First-principles data

trigonal ordered In0.25Ga0.75Se0.75S0.25 in P3m1, No. 156 by PET-MAD-S 1.6+D3(BJ) (machine-learned potential) → Voigt–Reuss–Hill shear modulus 19.40 GPa, Young's modulus (Voigt–Reuss–Hill average) 48.76 GPa, C11 93.02 GPa, C12 26.74 GPa, C13 10.46 GPa, C33 44.55 GPa
cubic perovskite CsNbO3 by MACE-MPA-0 (machine-learned potential) → Voigt–Reuss–Hill shear modulus 100.2 GPa, Young's modulus (Voigt–Reuss–Hill average) 248.9 GPa, C11 296.0 GPa, C12 93.40 GPa, C44 99.40 GPa, Poisson's ratio (Voigt–Reuss–Hill average) 0.242
monoclinic ordered Sn0.25Ge0.125Si0.625 in Cm, No. 8 by DFT (PBEsol) → Voigt–Reuss–Hill shear modulus 44.08 GPa, Young's modulus (Voigt–Reuss–Hill average) 109.9 GPa
orthorhombic ordered Ge0.7Sn0.2Si0.1 in Imm2, No. 44 by PET-OMat-S (machine-learned potential) → Voigt–Reuss–Hill shear modulus 35.30 GPa, Young's modulus (Voigt–Reuss–Hill average) 86.33 GPa, Γ-point frequency of the computational cell's topmost phonon branch 340.7 cm-1, formation energy referenced to the Cm phases of Ge7Si3 and Ge7Sn3 16.16 meV/atom, Poisson's ratio (Voigt–Reuss–Hill average) 0.223, hardness (Vickers, empirical estimate) 5.330 GPa
orthorhombic NbW2Mo2 in Fmm2, No. 42 by PET-OMat-S (machine-learned potential) → Voigt–Reuss–Hill shear modulus 106.1 GPa, Young's modulus (Voigt–Reuss–Hill average) 279.0 GPa
cubic ordered HgTe0.75Se0.25 in P-43m, No. 215 by DFT (PBEsol) (remark: doubtful) → Voigt–Reuss–Hill shear modulus 11.07 GPa, Young's modulus (Voigt–Reuss–Hill average) 30.65 GPa, Poisson's ratio (Voigt–Reuss–Hill average) 0.385, speed of sound (longitudinal, polycrystalline) 2.731 km s⁻¹, v_t (polycrystal) 1.181 km s⁻¹, elastic-constant Debye temperature T_D 123.8 K
monoclinic LuInTa2O8 in P2, No. 3 by SevenNet-l3i5 (machine-learned potential) → Voigt–Reuss–Hill shear modulus 61.41 GPa, Young's modulus (Voigt–Reuss–Hill average) 162.8 GPa, Γ-point frequency of the computational cell's topmost phonon branch 785.4 cm-1, formation energy referenced to the P2/c phases of InTaO4 and LuTaO4 0.629 meV/atom, Poisson's ratio (Voigt–Reuss–Hill average) 0.325, speed of sound (longitudinal, polycrystalline) 5.265 km s⁻¹
zinc-blende CdS in F-43m, No. 216 by Stillinger-Weber (force field) → Voigt–Reuss–Hill shear modulus 41.66 GPa, Young's modulus (Voigt–Reuss–Hill average) 101.8 GPa, C11 108.0 GPa, C12 37.56 GPa, C44 46.59 GPa, Poisson's ratio (Voigt–Reuss–Hill average) 0.222 [lab value: CdS (P63mc): Poisson's ratio 0.364 (isotropic average of measured elastic constants); CdS (hexagonal, P63mc): shear modulus 15 GPa (293 K, polycrystal average from single-crystal data), Young's modulus 42 GPa (293 K, polycrystal average from single-crystal data)]
Mg2Si2As3P in C2 by PET-OMat-S (machine-learned potential) → Voigt–Reuss–Hill shear modulus 29.23 GPa, Young's modulus (Voigt–Reuss–Hill average) 75.53 GPa, Γ-point frequency of the computational cell's topmost phonon branch 433.7 cm-1, formation energy referenced to the I-42d phases of MgSiP2 and MgSiAs2 2.014 meV/atom, Poisson's ratio (Voigt–Reuss–Hill average) 0.292, speed of sound (longitudinal, polycrystalline) 5.571 km s⁻¹
monoclinic Hf3TaTi4Si8 in Pm, No. 6 by PET-MAD-S 1.6 (machine-learned potential) → Voigt–Reuss–Hill shear modulus 94.77 GPa, Young's modulus (Voigt–Reuss–Hill average) 233.8 GPa, Poisson's ratio (Voigt–Reuss–Hill average) 0.234
RbWN2F in P4/mmm by PET-MAD-S 1.6 (machine-learned potential) → Voigt–Reuss–Hill shear modulus 114.3 GPa, Young's modulus (Voigt–Reuss–Hill average) 273.8 GPa, C11 467.5 GPa, C12 84.09 GPa, C13 38.42 GPa, C33 213.2 GPa
rhombohedral NaSbSSe in R3m, No. 160 by DFT (PBE) → Voigt–Reuss–Hill shear modulus 23.08 GPa, Young's modulus (Voigt–Reuss–Hill average) 57.93 GPa, C11 81.71 GPa, C12 24.69 GPa, C13 22.89 GPa